DFT results

Task: estimate the r2SCAN+D3(BJ)-ATM result for In3B2P2As3 (Cm, monoclinic).
Answer: N(E) within ~0.4 eV of EF 0.043 states/eV per atom

When ErCo2Si2 (I4/mmm) is measured, the volume is 14.56 Å³/atom (295 K, diffraction).
Q: What does MACE-MPA-0 (machine-learned potential) give for ErCo2Si2 (I4/mmm, tetragonal)?
A: The cell volume per atom is 14.5 A^3/atom.

Q: What does LDA give for a BaSc2S3(11-20) slab (P-3m1, trigonal) (slab thickness = 9.5 Å) (remark: doubtful: it includes the strain energy of another functional's geometry)?
A: The surface energy γ is 0.97 J/m^2.

Q: What does HSE06 give for a (100) film of CaAuGa (roughly 8 angstroms thick, using the ordered phase's crystallographic axes, outermost calcium atoms replaced by yttrium)?
A: The N(E) within ~0.2 eV of EF is 0.452 states/eV per atom.